Relaxed structures from a DFT study of ZnSe (F-43m) with Cl on 1.56% of the Se sites (3.4×10²⁰ cm⁻³); periodic array of neutral dopants, at the undoped r2SCAN lattice

They can include metastable forms, forms that only their symmetry keeps from distorting, and reference structures, such as a clean host or a free molecule. Many lattices were held, and may come from another functional.

A doped cell (1 Cl, 63 Se and 64 Zn atoms), relaxed in r2SCAN on the undoped crystal's lattice:
128
Lattice="0 11.333 11.333 11.333 0 11.333 11.333 11.333 0" pbc="T T T"
Zn 5.666 5.667 -0.001
Se 1.414 1.398 1.42
Se 4.248 4.248 1.419
Se 7.085 7.085 1.419
Se 9.935 9.919 1.42
Se 4.258 1.417 4.25
Se 9.916 7.075 4.25
Se 12.747 9.919 4.232
Cl 9.916 12.75 4.25
Se 1.414 4.247 4.268
Se 7.083 4.25 4.251
Se 4.25 7.083 4.253
Se 7.086 9.919 4.268
Zn 2.858 2.832 5.665
Zn 5.668 5.665 5.665
Zn 8.501 8.475 5.665
Zn 11.424 11.242 5.757
Se 7.083 1.418 7.083
Se 9.915 4.25 7.083
Se 4.251 4.252 7.085
Se 1.419 7.084 7.085
Se 7.081 7.082 7.085
Se 12.748 7.085 7.081
Se 4.249 9.914 7.085
Se 9.898 9.919 7.08
Se 15.581 9.918 7.081
Se 7.086 12.731 7.08
Se 12.747 12.768 7.08
Se 9.935 15.58 7.08
Zn 5.668 2.832 8.498
Zn 2.834 5.668 8.501
Zn 8.501 5.665 8.498
Zn 14.167 5.667 8.5
Zn 5.665 8.499 8.501
Zn 11.336 8.496 8.504
Zn 16.999 8.499 8.5
Zn 8.501 11.335 8.524
Zn 14.17 11.33 8.504
Zn 11.331 14.165 8.524
Se 9.916 1.417 9.908
Se 12.748 4.248 9.918
Se 7.081 4.252 9.915
Se 4.25 7.083 9.916
Se 9.914 7.083 9.916
Se 15.583 7.083 9.916
Se 1.419 9.914 9.915
Se 7.081 9.914 9.917
Se 12.748 9.918 9.914
Se 18.418 9.918 9.918
Se 4.25 12.747 9.916
Se 9.916 12.75 9.925
Se 15.583 12.752 9.916
Se 7.085 15.581 9.914
Se 12.752 15.585 9.917
Se 9.919 18.416 9.916
Zn 8.501 2.832 11.309
Zn 5.665 5.668 11.332
Zn 11.336 5.67 11.329
Zn 2.834 8.499 11.332
Zn 8.501 8.501 11.334
Zn 14.167 8.499 11.332
Zn 5.668 11.335 11.334
Zn 11.335 11.331 11.339
Zn 16.996 11.33 11.329
Zn 8.497 14.169 11.339
Zn 14.165 14.165 11.334
Zn 11.332 16.998 11.334
Se 7.081 7.084 12.747
Se 4.251 9.914 12.747
Se 9.915 9.916 12.75
Se 7.083 12.749 12.75
Se 12.75 12.751 12.75
Se 9.917 15.583 12.75
Se 15.582 15.585 12.747
Se 12.752 18.415 12.747
Se 9.898 4.247 12.753
Se 12.748 7.081 12.752
Se 15.585 9.918 12.752
Se 18.419 12.768 12.753
Zn 11.424 2.924 14.075
Zn 19.742 11.242 14.075
Zn 8.501 5.691 14.168
Zn 14.17 5.67 14.164
Zn 5.668 8.501 14.168
Zn 11.335 8.506 14.164
Zn 16.996 8.496 14.164
Zn 2.858 11.335 14.168
Zn 8.501 11.334 14.167
Zn 14.16 11.331 14.164
Zn 5.672 14.169 14.164
Zn 11.332 14.165 14.167
Zn 16.975 14.165 14.168
Zn 8.497 16.994 14.164
Zn 14.165 16.998 14.168
Zn 11.331 19.808 14.168
Se 9.916 7.092 15.583
Se 7.083 9.916 15.582
Se 12.75 9.916 15.584
Se 9.916 12.75 15.583
Se 15.575 12.75 15.583
Se 12.75 15.583 15.582
Se 18.419 15.58 15.565
Se 15.583 18.416 15.58
Zn 11.331 5.691 16.998
Zn 8.497 8.506 17.002
Zn 14.165 8.501 16.998
Zn 5.672 11.331 17.002
Zn 11.332 11.334 16.999
Zn 16.975 11.335 16.998
Zn 8.501 14.165 16.999
Zn 14.16 14.169 17.002
Zn 11.335 16.994 17.002
Zn 16.996 17.003 17.002
Zn 14.17 19.829 17.002
Zn 19.742 14.257 17.09
Se 9.917 9.916 18.416
Se 12.75 12.749 18.416
Se 15.585 15.581 18.414
Se 18.418 18.414 18.414
Zn 11.332 8.501 19.831
Zn 8.497 11.331 19.827
Zn 14.165 11.335 19.831
Zn 11.335 14.169 19.827
Zn 16.996 14.169 19.837
Zn 19.83 17.003 19.837
Zn 11.331 11.335 22.642
Zn 14.17 14.169 22.662
Zn 19.83 19.829 22.662
